Within DD-r2SCANH with spin-orbit coupling, K3Ag3P2 (R-3m) is found to have a calculated bandgap energy of 1.99 eV.
AlNaSiO<sub>4</sub> (Pc, #7) (no spin) was studied in r2SCAN+rVV10, where its calculated bandgap energy equals 4.68 eV.
GaCdBa<sub>2</sub> (Fm-3m, #225) was studied in LDA, where its calculated bandgap energy equals 0.00 eV.
Ni<sub>2</sub>La<sub>3</sub>Ge<sub>2</sub>As (R-3m, #166) was studied in r2SCAN, where its calculated bandgap energy equals 0.00 eV.
Cs4Cu3Cd5Sb15 (R3) was studied in r2SCAN+rVV10, where its calculated bandgap energy equals 0.71 eV.
MgCuSb (F-43m) was studied in r2SCAN+rVV10, where its calculated bandgap energy equals 0.45 eV.
Within r2SCAN+rVV10, Na2BiCuBr6 (R3) is found to have a calculated bandgap energy of 2.34 eV.
Mg<sub>3</sub>AsN (Cmcm, #63) was studied in HSE06, where its calculated bandgap energy equals 0.00 eV.
Within HSE06, anorpiment (As<sub>2</sub>S<sub>3</sub>) is found to have a calculated bandgap energy of 2.64 eV. Experiment gives As2S3 (amorphous) an optical gap of 2.34 eV (optical absorption).
SrCu2SiSe4 (I222) was studied in HSE06, where its calculated bandgap energy equals 1.30 eV.
Within G0W0 with spin-orbit coupling, SnKSb (P6<sub>3</sub>mc, #186) is found to have a calculated bandgap energy of 0.85 eV. Experiment gives it a band gap of 0.54 eV (powder, diffuse reflectance).
Within HSE06, V<sub>2</sub>HgTeO<sub>8</sub> (P-4, #81) is found to have a calculated bandgap energy of 3.80 eV.
BiTlRb<sub>2</sub>F<sub>6</sub> (R3, #146) was studied in r2SCAN+rVV10, where its calculated bandgap energy equals 4.30 eV.
Within r2SCAN, Pd<sub>7</sub>Ca<sub>4</sub>Ge<sub>6</sub> (I4/mmm, #139) is found to have a calculated bandgap energy of 0.00 eV.
BiBO<sub>3</sub> (R3m, #160) was studied in r2SCAN, where its calculated bandgap energy equals 3.48 eV.
Within HSE06+D3, AlInS<sub>3</sub> (Cc, #9) is found to have a calculated bandgap energy of 3.19 eV.
Within r2SCAN+rVV10, CdBa<sub>2</sub>Te (Fm-3m, #225) is found to have a calculated bandgap energy of 0.00 eV.
Within HSE06, Bi<sub>5</sub>O<sub>4</sub>S<sub>2</sub>Cl<sub>3</sub> (I4mm, #107) is found to have a calculated bandgap energy of 1.31 eV.
Within r2SCAN, NiLi<sub>2</sub>Si<sub>2</sub> (I4<sub>1</sub>/amd, #141) is found to have a calculated bandgap energy of 0.00 eV.
GaNaH<sub>4</sub> (Cmcm, #63) was studied in G0W0 with spin-orbit coupling, where its calculated bandgap energy equals 7.74 eV.
MgLaGeH (P4/nmm, #129) was studied in HSE06, where its calculated bandgap energy equals 0.00 eV.
Ru<sub>2</sub>Y<sub>3</sub>Ge<sub>3</sub> (Cmcm, #63) was studied in r2SCAN, where its calculated bandgap energy equals 0.00 eV.
Al<sub>2</sub>Rb<sub>2</sub>As<sub>2</sub>O<sub>7</sub> (P-3m1, #164) was studied in r2SCAN, where its calculated bandgap energy equals 4.81 eV.
Within HSE06, La6WO12 (R-3) is found to have a calculated bandgap energy of 4.59 eV.